Calculated properties

compound  space group  system  functional  calculated E_gap [eV]  experiment
ordered In0.75Ga0.25As  #115  on the lattice of In3GaSb4  HSEsol  0.00  unstrained In0.75Ga0.25As (alloy, F-43m): band gap = 0.57 eV (13 K, photoluminescence)